Simulation summary

Task: estimate the r2SCAN+D3(BJ) result for In2Te3 (indium telluride) (space group C2/m, #12).
Answer: mean atomic volume 30.9 Å3/atom
Experiment gives In2Te3 (F-43m) a volume of 35.18 Å³/atom (diffraction).

Q: What does EAM (force field) give for TaPd3 intermetallic (space group Pmmn, #59)?
A: The mean atomic volume is 15.8 Å3/atom.
In the lab, TaPd3 (I4/mmm) shows a volume of 15.01 Å³/atom (diffraction).

Q: What does r2SCAN give for Fe4NiGa2 intermetallic (space group C2/m, #12)?
A: The mean atomic volume is 12.0 Å3/atom.

Q: What does MACE-MPA-0 (machine-learned potential) give for HgZn2MgSSe3 (space group Pm, #6)?
A: The mean atomic volume is 25.3 Å3/atom.